compound  space group  case  theory  result  experiment
orthorhombic Y<sub>3</sub>Ni<sub>4</sub>Zn<sub>2</sub>  Amm2  compare: mixture  RPBE  RPBE equilibrium volume 18.08 Å3/atom; formation energy computed using the RPBE functional -0.411 eV/atom  -
In6WO12  R-3  compare: mixture  RPBE  RPBE equilibrium volume 13.13 Å3/atom; formation energy computed using the RPBE functional -1.497 eV/atom  volume 12.19 Å³/atom (diffraction)
LaZn2Al2  I4/mmm  compare: elements  RPBE  RPBE equilibrium volume 20.63 Å3/atom; formation energy computed using the RPBE functional -0.445 eV/atom  volume 20.29 Å³/atom (diffraction)
trigonal Fe<sub>2</sub>Co<sub>3</sub>Ge  P-3m1  compare: mixture  RPBE  RPBE equilibrium volume 12.06 Å3/atom; formation energy computed using the RPBE functional -0.133 eV/atom; maximum atomic moment m<sub>max</sub> at the RPBE level 2.95 μ_B  -